First-principles data

crystal	symmetry	case	theory	remark	result	observed
O7 Pt2 Sc2	#227	-	HSE	-	calculated bandgap energy 3.56 eV	-
B2 La1 Rh2	#139	(116) slab	GGA-PBEsol	-	γ_surf 1.85 J/m^2	-
AuAl31Sn16Te16	P2	-	HSEsol	-	formation enthalpy -0.15 eV atom⁻¹	-
body-centered cubic Ba	-	-	r²SCAN	-	calculated bandgap energy 0.00 eV	band gap 0 eV (a metal, no gap)
Ga2 Ir1	#225	-	r²SCAN	-	formation enthalpy -0.43 eV atom⁻¹	-
Cd4 F12 Mg4 O3	#160	(20-25) slab	r2SCAN+rVV10	perhaps lowered by a distortion	γ_surf 0.85 J/m^2	-
As1 O3 Sc1	#182	(0001) slab	r2SCAN+rVV10	-	IP 6.15 eV	-
orthorhombic CoP	-	(011) slab	r²SCAN	-	γ_surf 1.13 J/m^2	-